DFT-HSE06 gives corundum-type V2O3 (R-3c) (+1% biaxial strain in the (11-20) plane) a total magnetic moment per atom of 0.80 Bohr magnetons per atom.
DFT-PBEsol predicts that the Mn-Fe-Ga compound MnFe5Ga4 (P4/mmm, #123) has a total magnetic moment per atom of 0.43 Bohr magnetons per atom.
DFT-PBEsol gives Cd2MnO3 (cadmium manganese oxide) (P-3m1, #164) a total magnetic moment per atom of 0.81 Bohr magnetons per atom.
TM gives Ti2Co6B (titanium cobalt boride) (Fm-3m, #225) a total magnetic moment per atom of 0.32 Bohr magnetons per atom.
DFT-r2SCAN predicts that Na2BiFeO4 (P2/m) has a total magnetic moment per atom of 0.00 Bohr magnetons per atom.
DFT-HSE06 gives cubic barium plutonate a total magnetic moment per atom of 0.80 Bohr magnetons per atom.
DFT (LDA) predicts that Co2B (dicobalt boride) (I4/mcm, #140) has a total magnetic moment per atom of 0.64 Bohr magnetons per atom. In the lab, Co2B (I4/mcm) shows a saturation moment per atom of 0.5222 μB (single crystal, easy-axis spontaneous magnetization from Arrott-Belov plots).
PBEsol+U gives SrNi3O4 (strontium nickel oxide) (Cmmm, #65) (lattice fixed to that of SrCu3O4) a total magnetic moment per atom of 0.25 Bohr magnetons per atom.
HISS predicts that the Ta-Co compound TaCo (R-3m, #166) (remark: doubtful: it relaxed to a cell whose proportions differ from the given one's by over 8%) has a total magnetic moment per atom of 0.94 Bohr magnetons per atom.
DFT-r2SCAN predicts that CeGaO3 (cerium gallate) (R-3c, #167) has a total magnetic moment per atom of 0.20 Bohr magnetons per atom.
DFT-r2SCAN predicts that MnS (manganese monosulfide) (P4_2/mnm, #136) has a total magnetic moment per atom of 0.00 Bohr magnetons per atom.
DFT-r2SCAN gives SnCu3O4 (tin copper oxide) (Fmm2, #42) a total magnetic moment per atom of 0.13 Bohr magnetons per atom.